Calculated properties

- Al5Cu3Ag2 (C2/m): SevenNet-0 (machine-learned potential) Hill shear modulus 17.97 GPa, modulus of elasticity (Hill average) 50.76 GPa, ω_max(Γ) of the simulation cell 343.1 cm-1
- NbTiGe4 (F222): SevenNet-0 (machine-learned potential) (remark: without LO-TO splitting) highest phonon wavenumber at q = 0 (without LO–TO splitting) 220 cm-1
- TiMgGeO5 (Amm2): PBE0 calculated widest band gap in the vicinity of the Fermi level 5.178 eV, calculated energy gap between occupied and unoccupied states 5.178 eV
- Al4CuPt (I422): DFT-LDA lattice constant a 6.049 Å, c-axis length 4.909 Å
- ordered Ta0.5Nb0.5Co2 (F-43m), W incorporated on the Nb sublattice (WNb), 1 in 4: PET-OMat-S (machine-learned potential) ΔE_sub 0.5 eV
- InGaAl5PAs6 (Cm): optB88-vdW average volume per atom 24 Å^3/atom
- graphite (C) (P63/mmc): r2SCAN+rVV10 average volume per atom 9 Å^3/atom [experiment: volume 8.82 Å³/atom (diffraction)]
- chalcostibite copper antimony disulfide (010) surface, 3.8 Å film: DFT (PBE) E_vac − E_CBM 4.1 eV [experiment: CuSbS2 (Pnma): electron affinity 3.43 eV (XPS)]
- δ′-dititanium nitride (110) surface (I4_1/amd), 7.3 Å film: PET-OMat-S (machine-learned potential) specific surface energy 2.5 J/m^2
- ordered Hf0.25Ti0.75Si2 (C2), As incorporated on the Si sublattice (AsSi) (next to 2 Si and 4 Ti), 1 in 24: DFT (PBEsol) D(E) averaged from about 0.4 eV below to about 0.4 eV above EF 0.329 states/eV per atom
- NbTiN2 (001) surface (I4_1/amd), 8.6 Å film: DFT-LDA D(E) averaged from about 0.2 eV below to about 0.2 eV above EF 0.478 states/eV per atom
- B20 nickel monosilicide (P2_13): r2SCAN meta-GGA average volume per atom 11 Å^3/atom [experiment: NiSi (Pnma): volume 12.10 Å³/atom (diffraction)]
- hydrophilite (calcium chloride): HSE06@PBE calculated widest band gap in the vicinity of the Fermi level 7.219 eV, calculated energy gap between occupied and unoccupied states 7.219 eV [experiment: band gap 10.5 eV (single crystal, XPS and quantum yield)]
- alpha-arsenic(III) telluride (100) surface (C2/m), 20.9 Å film: DFT (PBE) ionization potential (IP) 4.8 eV
- rhombohedral chromium trichloride, neutral vacant Cl site (VCl), 32-atom cell, Cl-rich: MACE-MPA-0 (machine-learned potential) (remark: doubtful: it includes the strain energy of another functional's geometry) energy of formation 2.4 eV
- ordered W0.5Mo0.5Te2, sheet: HSEsol ionization potential (IP) 5.2 eV
- hexagonal La2O3 (P-3m1), P substituting for O (4-fold site), 16.7% P: DFT (PBE) lattice constant a 3.977 Å, c-axis length 7.108 Å, ⟨d⟩ from the doped site to its 4 NNs 3.011 Å, relative variation of the volume per atom 17.00 %
- ordered CuGa0.5Al0.5O2 (Pnnm): r2SCAN meta-GGA calculated band gap 1.6 eV [experiment: CuGa0.5Al0.5O2 (alloy, R-3m): band gap 2.84 eV (optical absorption)]
- 1T-TaS2 (P-3m1), sheet, 4 layers: r2SCAN meta-GGA workfunction 5.2 eV [experiment: TaS2 (P-3m1): work function 5.2 eV]
- SnGe2STe2 (Cm): HSE06@PBE calculated minimum direct band gap 0.920 eV
- spinel tricobalt tetrasulfide, Ni incorporated on the Co sublattice (NiCo) (4-fold site), 8.33% Ni: DFT (PBEsol) D(E) averaged from about 0.4 eV below to about 0.4 eV above EF 0.574 states/eV per atom
- digallium pentatelluride (I4/m), Sn incorporated on the Ga sublattice (SnGa), 1 in 8: DFT-LDA ΔE_sub 0.9 eV
- t-zirconium oxide (100) surface, 14.3 Å film: MACE-MPA-0 (machine-learned potential) specific surface energy 0.8 J/m^2 [experiment: ZrO2 (tetragonal, P42/nmc): mean surface energy 0.9 J/m² (nanostructure, surface enthalpy, nanocrystalline samples, area from XRD crystallite size, oxide melt solution calorimetry)]
- yttrium cobaltite (R-3c): DFT-LDA (remark: doubtful: the gap is so narrow that the bands may be inverted) directionally averaged hole effective mass (harmonic mean) 2.347 m₀
- PtIrSi2 (P2_1/m): DFT (PBEsol) average volume per atom 14 Å^3/atom
- ordered Cd0.5Zn0.5Se (11-20) surface (R3m), 4.1 Å film: PET-OMat-S (machine-learned potential) specific surface energy 0.2 J/m^2
- Ga2AlPSb2 (P3m1), neutral Sb vacancy (next to 3 Al and 1 Ga), 24-atom cell: DFT (PBEsol) D(E) averaged from about 0.4 eV below to about 0.4 eV above EF 0.174 states/eV per atom
- Mn2BaSb2 (I4/mmm): DFT (PBE) (remark: not the ground state) formation enthalpy -0.4 eV per atom
- AlNbTiC (11-20) surface (P-6m2), 6.1 Å film: PET-OMAD-S (machine-learned potential) specific surface energy 2.6 J/m^2
- BiMn2SbSe4I2 (Cm): DFT (PBEsol) average volume per atom 26 Å^3/atom
- In2ScYN4 (010) surface (C2/m), 6.7 Å film: DFT (PBE) specific surface energy 1.7 J/m^2
- ordered In1.5Al0.5O3 (R3): DFT (PBEsol) average volume per atom 12 Å^3/atom